Simulation summary

formula & space group & case & functional & remark & result & experiment \\
\hline
weberite-type Na2Te2O7 & - & - & r2SCANh & without LO-TO splitting & highest-frequency Γ mode without LO–TO splitting 874 1/cm & - \\
ThOSe & P4/nmm & temperature: 300, mass of: Se, mass: 32.1 & Boltzmann equation in r2SCAN, with Se's mass set to 32.1 & - & average lattice thermal conductivity at 300 K (BTE, r2SCAN) with the atomic mass of one element changed 8.11 W/m-K; maximum directional κL at 300 K from the r2SCAN phonon Boltzmann transport equation with one element's mass modified 9.84 W/m-K; smallest principal component of the lattice thermal conductivity tensor at 300 K from the Boltzmann transport equation with r²SCAN and a modified mass for one element 4.64 W/m-K; lattice thermal conductivity anisotropy κ_max/κ_min at 300 K with one element's mass changed (BTE, r2SCAN) 2.12; isotopically pure average lattice thermal conductivity at 300 K (r2SCAN, BTE, one element's mass changed) 8.17 W/m-K; mean phonon Γ/ω at 300 K (r2SCAN BTE, atomic mass of one species altered) 1.43 % & - \\
Zr4AuIn3 & P4/mmm & - & r²SCAN & - & E_f -0.47 eV/atom & - \\
SrSiTeO6 & P312, #149 & - & r²SCAN & - & rigidity modulus 64 GPa; modulus of elasticity 163 GPa & - \\
Sr2Nb5O9 & P4/mmm & - & r2SCANh & - & E_f -2.80 eV/atom & - \\
Ca3MgH2 & Cmcm & - & r²SCAN & - & E_f -0.29 eV/atom & - \\
AlZn2CuS4 & I-42m, #121 & - & r2SCAN, for one domain at 0 K & - & unsigned longitudinal piezoelectric modulus d in the c direction 0.0 pC/N & - \\
Ni7Na2O14 & P-1, #2 & - & r2SCANh & - & E_f -1.14 eV/atom & - \\
BiGa2Al(BO3)4 & C2 & - & r²SCAN & - & phonon thermal conductivity κph in the direction where it is highest, from the Boltzmann equation with r2SCAN at 300 K 6.33 W/m-K & - \\
Nb3ZnSe6 & P6_322, #182 & - & r²SCAN & - & bulk modulus B0 70 GPa & - \\
Ti2V(PO4)3 & Cmcm & - & r2SCAN+U & - & E_f -2.78 eV/atom & - \\
GeSiS3 & P2_1/c, #14 & - & r2SCAN with the gap of HSE06, with independent particles & - & imaginary refractive index k of the film at 193 nm 1.72; film refractive index at 193 nm 2.55 & - \\
Tm4Na5Si4O16F & I-4, #82 & - & r2SCAN+rVV10 & - & density 5.67 g/cc; energy above the lowest-energy combination of other phases 2 meV atom⁻¹ & - \\
zircon-type ScAsO4 & - & - & r2SCAN+rVV10 & - & rigidity modulus 79 GPa; modulus of elasticity 204 GPa & - \\
W3In2O12 & Pbcn, #60 & - & HSE06 & - & volume 19.1 Å3/atom & volume 18.38 Å³/atom (diffraction) \\
PdIrB(113) surface & Fdd2, #43 & - & r²SCAN & - & surface energy 2.14 J/m² & - \\
NiAuBi2 & P-3m1 & - & r2SCAN+rVV10 & - & width of the spectral range with hyperbolic behavior 0.00 eV; chroma C* 2; CIE 1976 lightness (L*) 84.4; colour coordinate a* 0.00; b* -2; smallest eigenvalue of the plasma frequency tensor 4.59 eV & - \\
ZrZn2O4 & P4_322, #95 & - & HSE06 & - & theoretical VBM–CBM gap 4.66 eV & - \\
Pd5Cd2In & I4/mmm & (100) surface & r2SCAN+rVV10 & - & electron work function 4.50 eV & - \\
Nb4CaO8 & Cm, #8 & - & r²SCAN & - & bulk modulus B0 177 GPa & - \\
Ga2TeSe2 & I4_1md, #109 & - & HSE06 & - & theoretical smallest valence-to-conduction band separation at the same k-point 2.66 eV & - \\
Tl3F5 & Pnma, #62 & - & r2SCAN0 & - & volume 17.5 Å3/atom & - \\
In2GeS & Cmcm, #63 & - & r2SCAN+rVV10 & - & magnetic moment per atom 0.00 μ_B/atom & - \\
FeCu2O4 & Imma, #74 & - & r2SCAN+U & - & magnetic moment per atom 0.00 μ_B/atom & - \\